With DFT (PBEsol), we obtain for lacunar spinel Mo4AlS8 (No. 216) a density of 4.911 g/cc, an average nearest-neighbor distance of 2.310 Å and a cell parameter a of 9.664 Å. As measured, it has a = 9.719 Å (diffraction). Calculations on Ta2O5 (Pbam) with DFT (PBEsol) yield a density of 6.025 g/cc, an average nearest-neighbor distance of 1.864 Å, a cell parameter a of 5.703 Å, a cell parameter along the b axis of 11.96 Å, a c-axis lattice parameter of 3.572 Å and a Ta-site bond length averaged over the 4 nearest neighbours of 1.896 Å. In the lab, Ta2O5 (phase not stated) shows a density of 8.2 g/cm³ (given as specific gravity).